crystal  symmetry  system  theory  result  expt.
O2 Sn1  P6₃22, No. 182  -  r2SCAN-L  mean atomic volume 23.8 Å³ per atom  O2 Sn1 (P42/mnm): volume 11.91 Å³/atom (diffraction)
Ca4MgAg  P4/mmm  In substituting for Mg, 11.1% In  HSE06  average DOS within approximately ±0.4 eV of the Fermi level 0.711 states/eV per atom  -
Mo1 Si1 Zr1  Fmmm, No. 69  -  PET-MAD-S 1.6 (machine-learned potential)  mean atomic volume 17.1 Å³ per atom  -
Al4 As1 Cd1 P3 S1  Pm, No. 6  -  r2SCAN0  median of the energy distribution of optical transitions 6.685 eV  -